We ran SevenNet-0+D3(BJ) (machine-learned potential) on Li₃SrScTe₄ [P4̄3m] and found that its volume is 33 Å³ per atom. We ran r²SCAN on CdHgS₂ [P4̄m2] and found that its volume is 26 Å³ per atom. We ran GFN1-xTB (tight binding) on Ga₃AlN₄ [P3m1] and found that its volume is 13 Å³ per atom. We ran SevenNet-l3i5 (machine-learned potential) on PtNi3GeSi3 [Pm] and found that its volume is 13 Å³ per atom. We ran PET-OMAD-S (machine-learned potential) on Si5Ge2Sn3 [R3m] (-4.5% biaxial strain in the (0001) plane) and found that its volume is 23 Å³ per atom. When wurtzite CuCl [P63mc] (+2% uniaxial strain along [1-100]) is calculated with GGA-PBE, the volume is 20 Å³ per atom. In experiments on unstrained CuCl (P63mc), the volume is 21.25 Å³/atom (diffraction). We ran DFT-LDA on Sn4Ge2Se3Te3 [P2/m] (at 4 GPa) and found that its volume is 25 Å³ per atom. When Sc₄InN₅ [I4/mmm] (+2% [110] uniaxial strain) is calculated with GGA-PBEsol, the volume is 12 Å³ per atom. We ran GFN1-xTB (tight binding) on Mo4S7Se [Cm] (remark: doubtful: it relaxed to a cell whose proportions differ from the given one's by over 8%) and found that its volume is 18 Å³ per atom. When tetragonal CsPb₂Cl₅ [I4/mcm] (under 3 GPa) is calculated with SevenNet-0+D3(BJ) (machine-learned potential), the volume is 27 Å³ per atom. Experimentally, CsPb2Cl5 (I4/mcm) at ambient pressure has a volume of 30.19 Å³/atom (223 K, diffraction). When HfZr₃O₈ [P4̄m2] is calculated with vdW-DF-cx, the volume is 11 Å³ per atom. When Hf₄TiN₅ [I4/mmm] (+1% (001) biaxial strain) is calculated with CHGNet 0.3.0 (machine-learned potential), the volume is 11 Å³ per atom.